orthorhombic BaSnSeTe in Pmm2, no. 25
functional: LAK
computed minimum vertical band gap: 0.860 eV

trigonal CdP2O6 in P-31m, no. 162
functional: DSH
computed minimum vertical band gap: 8.513 eV

trigonal Ga2AlAs3 in P3m1, no. 156
functional: r2SCAN meta-GGA
computed minimum vertical band gap: 1.119 eV

cubic ZrRu2Si in Fm-3m, no. 225, uniaxial strain ∥ [001]: -3%
functional: MGGAC
computed minimum vertical band gap: 0.329 eV

GeBiTe3 in R-3, on the lattice of SiBiTe3
functional: DD-r2SCANH
computed minimum vertical band gap: 0.975 eV

orthorhombic AgCNSe in Pnnm, no. 58
functional: evGW0@r2SCAN
computed minimum vertical band gap: 3.470 eV

rhombohedral Cd4HgSTe4 in R3m, no. 160
functional: HSE06 hybrid DFT
computed minimum vertical band gap: 0.731 eV
hole effective mass (harmonic mean over directions): 0.195 m0

rhombohedral Cd4ZnSSe4 in R3m, no. 160
functional: DFT (PBEsol)
computed minimum vertical band gap: 0.537 eV

rhombohedral Al4C3 in R-3m
functional: evGW0@r2SCAN
computed minimum vertical band gap: 2.909 eV

monoclinic Ba2SnPbO6 in C2/m, no. 12, uniaxial strain ∥ [100]: +2%
functional: DD-r2SCANH
computed minimum vertical band gap: 1.781 eV

monoclinic LuNbS4 in C2/c, no. 15
functional: DFT (PBEsol)
remark: doubtful: the gap is so narrow that the bands may be crossed or inverted
computed minimum vertical band gap: 0.220 eV

orthorhombic Cs2AgAs in Cmcm, no. 63, (001) plane strained biaxially by +1.5%
functional: DFT-LDA
computed minimum vertical band gap: 0.886 eV

rhombohedral HgO in R3m, no. 160
functional: CAM-B3LYP
computed minimum vertical band gap: 1.849 eV

trigonal Mg2HgZn3O6 in P3m1, no. 156
functional: CAM-B3LYP
computed minimum vertical band gap: 4.061 eV

monoclinic InAlBP3 in Cm, no. 8
functional: GW (G0W0 from PBEsol)
computed minimum vertical band gap: 1.406 eV

monoclinic Ba2LaBiO6 in C2/m, no. 12
functional: SG4
computed minimum vertical band gap: 2.227 eV
lab value: optical gap = 1.77 eV (monoclinic double perovskite, powder, diffuse reflectance)

BaS3 in Cmcm
functional: r2SCAN meta-GGA
computed minimum vertical band gap: 1.155 eV
lab value: BaS3 (P-421m): optical gap = 2.6 eV (give or take 0.1, at room temperature, from a Tauc plot of transmittance, on a polycrystalline film)

KNaAg2C4N4 in P2/m, at 4 GPa
functional: HSE06 hybrid DFT
computed minimum vertical band gap: 4.071 eV

CsBaF3 in R3c, on the lattice of FrBaF3
functional: HSE06 hybrid DFT
computed minimum vertical band gap: 7.553 eV

trigonal Ga2BP3 in P3m1, no. 156
functional: evGW0@r2SCAN
computed minimum vertical band gap: 1.847 eV

ceria (CeO2), (111) plane strained biaxially by +1%
functional: LDA (VWN)
computed minimum vertical band gap: 1.981 eV
lab value: unstrained CeO2 (cubic fluorite, Fm-3m): smallest direct gap = 3.27 eV (powder, UV-vis absorption)

tetragonal CdZnSnSe4 in I-4, no. 82
functional: DFT (PBEsol)
computed minimum vertical band gap: 0.780 eV

trigonal Al2PSb in P3m1, no. 156, (0001) in-plane biaxial strain of +3%, no out-of-plane cell relaxation
functional: HSE06 hybrid DFT
computed minimum vertical band gap: 0.722 eV
strain-induced change in total energy: 21.61 meV/atom
mean in-plane stress σ_∥ (positive = tensile): 4.428 GPa

tetragonal CsLiMgTe2 in I-4m2, no. 119
functional: RS-DDH
computed minimum vertical band gap: 3.720 eV

hexagonal Cd2MgS3 in P63mc, no. 186
functional: GW (G0W0 from r2SCAN)
computed minimum vertical band gap: 2.956 eV

tetragonal Mg4ZnSe5 in I-4m2, no. 119
functional: HSE06 hybrid DFT
computed minimum vertical band gap: 3.275 eV

tetragonal Al3P2As in I-4m2, no. 119, (001) plane strained biaxially by +1%
functional: HSE06 hybrid DFT
computed minimum vertical band gap: 2.582 eV
strain-induced change in total energy: 1.655 meV/atom
mean in-plane stress σ_∥ (positive = tensile): 1.294 GPa

Ag2CdSiS4 in Pmn21, +2.4% biaxial strain in the (010) plane
functional: DFT-LDA
computed minimum vertical band gap: 0.822 eV
lab value: unstrained Ag2CdSiS4 (Pmn21): band gap = 2.56 eV (powder, diffuse reflectance)

cubic PbZn3S4 in P-43m, no. 215, with the lattice vectors of HgZn3S4
functional: PBEsol+D3(BJ)
computed minimum vertical band gap: 1.562 eV

CsMg2Cd2As3 in Pmmm, on the lattice of CsMg2Zn2As3
functional: DFT (PBEsol)
computed minimum vertical band gap: 0.413 eV

γ-InSe in R3m, at 1.5 GPa
functional: GW (G0W0 from PBEsol)
computed minimum vertical band gap: 1.032 eV
lab value: InSe (rhombohedral, R3m) at ambient pressure: smallest direct gap = 1.35 eV

hexagonal CrN2 in P-6m2, no. 187
functional: BEEF-vdW
computed minimum vertical band gap: 0.816 eV